Crystal	Space group	Case	Method	Cell volume per atom [A^3/atom]	expt.
orthorhombic Pb2HfSnO6	Pmm2	+0.8% [100] uniaxial strain	PET-OMAD-S (machine-learned potential)	13.9	-
cubic germanium selenide	-	P = 6 GPa	PW91	20.9	GeSe (Pnma) at ambient pressure: volume = 22.91 Å³/atom (diffraction)